Computed values

rSCAN gives MnCoB2 (space group Amm2) a magnetic moment of 0.60 μB per atom. Experimentally, Co0.5Mn0.5B (alloy, Pnma) has a saturation moment per atom of 0.4245 μB (VSM).

RPBE predicts that O4 Ru1 Ti1 (space group Cmmm, No. 65) has a magnetic moment of 0.24 μB per atom.

PBE+D3 gives ordered AlSe0.625S0.375 (space group P3m1, No. 156) (constrained to the Ga8Se5S3 lattice) a calculated minimum direct band gap of 2.134 eV.

DFT (PBEsol) gives Al1 Ga1 In1 P3 (space group P3m1, No. 156) (constrained to the InGaAlAs3 lattice) a frequency of the lowest Γ-point optical mode (negative values denote imaginary frequencies) of 61.75 cm^-1.